| formula | symmetry | case | functional | remark | result | expt. |
|---|---|---|---|---|---|---|
| W2TiReS8 | P3m1 | - | PBE+D3(BJ) | - | volume 17.5 Å³ per atom | - |
| La2NiTiS6 | Fm-3m | - | MACE-MPA-0 (machine-learned potential) | - | volume 20.3 Å³ per atom | - |
| 4H-SiC | #186 | (0001) biaxial strain, ε = +1% | Tersoff (force field) | - | volume 10.3 Å³ per atom | unstrained SiC (51-layer polytype, R3m): volume 10.34 Å³/atom (diffraction) |
| ZnSe | #186 | using the MnSe cell parameters | DFT (PBE) | - | ⟨dNN⟩ 2.563 angstrom; average Zn-site bond length (4 nearest neighbors) 2.572 angstrom | - |
| Ru3Co2NiCu2 | #21 | - | SCAN | - | magnetic moment per atom 0.60 μB/atom | - |
| CuAlSe2 | R-3m | - | DFT (PBEsol) | - | ρ_calc 4.753 g/cm3; ⟨dNN⟩ 2.318 angstrom; a-axis lattice constant 3.731 angstrom; c 21.60 angstrom; average Se-site bond length (4 nearest neighbors) 2.470 angstrom | CuAlSe2 (chalcopyrite, I-42d): density 4.69 g/cm³ (298 K) |
| ZrTiSi4 | #59 | - | SevenNet-0 (machine-learned potential) | - | volume 15.7 Å³ per atom | - |
| BaCaNI | #25 | - | DFT (PBE) | - | N(E) within ~0.2 eV of EF 0.102 states/eV per atom; average Fermi velocity 2.687 10⁵ m/s | - |
| Rb2ScAgBr6 | #225 | - | DFT (PBE) | - | orientationally averaged effective hole mass (harmonic average) 0.691 m0 | - |
| BaSrHf2O6 | #123 | - | AM05 | doubtful: it includes the strain energy of another functional's geometry | formation energy from the elements -3.44 eV/atom | - |
| Ba7CaZr8O24 | Pm-3m | - | HSE06@PBE | - | computed direct gap Eg,dir 5.006 eV | - |
| hexagonal close-packed Ru | - | at 5 GPa | DFT-LDA | - | N(E) within ~0.2 eV of EF 0.764 states/eV per atom; average Fermi velocity 6.812 10⁵ m/s | - |